Simulation summary

When KNbO2S (space group P4mm, No. 99) is calculated with HSE06@PBE, the calculated band gap is 3.10 eV. We ran PBEsol on ScPb2NbO6 (space group Pmm2, No. 25) (under uniaxial strain of +1.5% in the [010] direction, other dimensions fixed) and found that its calculated band gap is 2.33 eV. In experiments on unstrained ScPb2NbO6 (alloy, Pm-3m), the band gap is 3.2 eV (optical absorption edge). When Pd4Se (space group P-42_1c, No. 114) ((001)-plane biaxial strain: +1%, cell clamped out of plane) is calculated with r2SCAN, the calculated band gap is 0.00 eV. As measured, unstrained Pd4Se (P-421c) has a band gap of 0 eV (a metal, no gap). We ran GW (G0W0 from PBE) on Si3As4 (space group P-43m, No. 215) and found that its calculated band gap is 0.70 eV. When α-KHF2 is calculated with PBEsol, the calculated band gap is 6.80 eV. When double perovskite Ba2ScNbO6 is calculated with PBEsol, the calculated band gap is 2.74 eV. When L12-ordered Fe3Pt is calculated with r2SCAN+rVV10, the calculated band gap is 0.00 eV. When LuYIn4Ga2 (space group Pmm2, No. 25) is calculated with r2SCAN, the calculated band gap is 0.00 eV. When WO2 (space group P6_3/mmc, No. 194) is calculated with GW (G0W0 from PBE), the calculated band gap is 1.73 eV. We ran HSE06 on a nanosheet of Sb2Se2Te and found that its calculated band gap is 1.05 eV. We ran PBE on Ga6As (space group R-3m, No. 166) and found that its calculated band gap is 0.00 eV. When OsSi (space group P2_13, No. 198) (lattice parameters set to FeSi values) is calculated with HSE06 (remark: doubtful: the step to a band edge, which was taken from another method's bands, may not hold here), the calculated band gap is 0.65 eV. Experimentally, unstrained OsSi (cubic, P213) has a band gap of 0.34 eV. When cubic K2SiF6 (ε_[001] = +0.8%, uniaxial) is calculated with BLYP, the calculated band gap is 7.25 eV. When unstrained K2SiF6 (Fm-3m) is measured, the optical gap is 9.6 eV (powder, 7.3 K, exciton peak in synchrotron VUV luminescence excitation spectrum). When defect chalcopyrite CdAl2S4 (space group I-4, No. 82) (at 4 GPa) is calculated with HSE06@PBE, the calculated band gap is 4.21 eV. When CdAl2S4 (tetragonal, I-4) at ambient pressure is measured, the band gap is 4.2 eV (approximate). We ran LDA on CrFeCoSi (space group F-43m, No. 216) (at 20 GPa) and found that its calculated band gap is 0.00 eV. When Sc4AlN5 (space group R-3m, No. 166) (strained +3.6% in shear between [11-20] and [0001]) is calculated with PBEsol, the calculated band gap is 0.00 eV. When CdHfSi2O7 (space group C2, No. 5) is calculated with LDA, the calculated band gap is 3.58 eV. We ran HSE06@PBE on InGaO3 (space group C2/m) and found that its calculated band gap is 3.03 eV. In the lab, it shows a band gap of 3.3 eV (β-Ga2O3 type, approximate). We ran LDA on W3TaS4Se4 (space group P3m1, No. 156) (under biaxial strain of +0.8% in the (0001) plane) and found that its calculated band gap is 0.00 eV. When ScNO4 (space group I-4, No. 82) is calculated with PBEsol, the calculated band gap is 2.85 eV. We ran vdW-DF-C09 on Ta3VS10 (space group Pm, No. 6) and found that its calculated band gap is 0.43 eV. When 2H-CuAlO2 (space group P63/mmc) is calculated with TPSS, the calculated band gap is 2.06 eV. We ran LDA on Zr2Ti3N5 (space group R-3m, No. 166) (strained +3% in shear between [0001] and [1-100]) and found that its calculated band gap is 0.00 eV. When MnAuNiIn (space group P-43m, No. 215) is calculated with PBEsol, the calculated band gap is 0.00 eV. When NbP (space group I4_1md, No. 109) ((001)-plane biaxial strain: +3%, cell clamped out of plane) is calculated with WC, the calculated band gap is 0.00 eV. When unstrained NbP (non-centrosymmetric tetragonal, I41md) is measured, the band gap is 0 eV (metallic, no gap). When CaGe2 (space group P-3m1, No. 164) is calculated with r2SCAN, the calculated band gap is 0.00 eV. We ran rev-vdW-DF2 on HfTiTe4 (space group P-3m1, No. 164) and found that its calculated band gap is 0.00 eV. We ran HSEsol on HfF4 (space group P2/c, No. 13) and found that its calculated band gap is 8.47 eV. When beta-Li3N (under biaxial strain of +1.5% in the (10-10) plane) is calculated with GW (G0W0 from PBE), the calculated band gap is 2.20 eV. Experimentally, unstrained Li3N (P6/mmm) has a band gap of 2.2 eV (300 K). When Ta2TiN3 (space group P-6m2, No. 187) (at 4 GPa) is calculated with BLYP, the calculated band gap is 0.00 eV. When Sn2Ge2SSe3 (space group Pm, No. 6) is calculated with HSE06@PBE, the calculated band gap is 1.01 eV. We ran WC on Mg2ReB6 (space group P6/mmm, No. 191) and found that its calculated band gap is 0.00 eV.